When tetragonal ordered Ba0.5Sr0.5TiO3 [No. 123] ((001) in-plane biaxial strain of -1.5%) is calculated with optB88-vdW, the computed energy band gap is 1.86 eV. In experiments on Ba0.5Sr0.5TiO3 (alloy, Pm-3m), the optical gap is 3.96 eV (film).
When tetragonal BaPd2P2 [No. 123] is calculated with r²SCAN, the computed energy band gap is 0.00 eV.
When CdGeAs2 [Aem2] (+0.8% biaxial strain in the (100) plane) is calculated with HSE, the computed energy band gap is 0.00 eV. In experiments on unstrained CdGeAs2 (I-42d), the band gap is 0.53 eV (0 K).
When hexagonal BaZrO3 (barium zirconate) [No. 194] is calculated with BLYP, the computed energy band gap is 3.16 eV. In experiments on BaZrO3 (Pm-3m), the band gap is 4.93 eV (powder, diffuse reflectance).
We ran HSE on hexagonal ScN (scandium nitride) [No. 186] (using the InN cell parameters) and found that its computed energy band gap is 4.04 eV. As measured, unstrained ScN (Fm-3m) has a band gap of 0.9 eV.
We ran HSE06@PBE on trigonal Al3PAsSb [No. 156] (external pressure of 6 GPa) and found that its computed energy band gap is 0.87 eV.
When orthorhombic Pb4CGe3 [No. 38] is calculated with GGA-PBEsol, the computed energy band gap is 0.00 eV.
We ran MS2 on orthorhombic FeB (iron monoboride) [No. 62] (-1.5% uniaxial deformation along [100]) and found that its computed energy band gap is 0.00 eV. As measured, unstrained FeB (Pnma) has a band gap of 0 eV (a metal, no gap).
We ran r²SCAN+D3(BJ) on Ga3ScO6 [R-3] (R-3 order with 29% unlike pairs) and found that its computed energy band gap is 4.21 eV.
When monoclinic ordered AlP0.75As0.25 [No. 8] ((001) in-plane biaxial strain of +2.4%) is calculated with GW (G0W0@PBE), the computed energy band gap is 2.01 eV.
When zinc-blende InP [F-43m] is calculated with GGA-PBEsol, the computed energy band gap is 0.57 eV. Experiment gives it a band gap of 1.35 eV (cubic (-43m)).
We ran PBE0 on tetragonal Sr3ZrTi2O9 [No. 123] and found that its computed energy band gap is 3.97 eV.